Mn₂Fe₂CoNi₃ (P4mm, No. 99), at 20 GPa
functional: DFT (PBE)
remark: doubtful
net magnetic moment: 0.0 μB/atom

InMnF3 (R3m)
functional: DFT (PBE)
net magnetic moment: 1.0 μB/atom

Ce2RuAlO6 (P4/mmm)
functional: DFT (PBEsol)
net magnetic moment: 0.1 μB/atom

FeCoP (Pnma, No. 62)
functional: MS2
net magnetic moment: 0.7 μB/atom

K4CrPtF12 (R-3m)
functional: DFT (r2SCAN)
net magnetic moment: 0.1 μB/atom

FePt (R3̄m, No. 166), spins alternating (10-11) planes
functional: DFT (PBE)
net magnetic moment: 0.0 μB/atom
experiment: FePt (P4/mmm): net moment = 1.7 μB/atom

Rh₂Cu (I4/mcm, No. 140)
functional: WC
net magnetic moment: 0.5 μB/atom

CrNb₃S₆ (P6₃22, No. 182), +0.5% biaxial strain in the (10-10) plane
functional: DFT (PBEsol)
remark: doubtful
net magnetic moment: 0.3 μB/atom
experiment: CrNb3S6 (P6322): net moment = 0.29 μB/atom (give or take 0.1, with its helix polarised by a field, at a low temperature, by magnetometry, on a single crystal)

MnAuAl4 (I422)
functional: DFT (PBE)
net magnetic moment: 0.4 μB/atom

AgCo3 (Pmmm), on the lattice of FeCo3
functional: DFT (PBEsol)
net magnetic moment: 1.2 μB/atom

Mn3NiZn4 (Cmmm)
functional: WC
net magnetic moment: 1.1 μB/atom

Pb₂CoN₂ (I4/mmm, No. 139)
functional: DFT (PBEsol)
remark: not the ground state
net magnetic moment: 0.4 μB/atom